C4H14B5NO11 (P-1): calculated and measured properties

### Volume
| source | value | notes |
|---|---|---|
| r2SCAN+rVV10 | 8.74 Å³/atom | calculated |
| measured | 9.13 Å³/atom | 120 K, diffraction |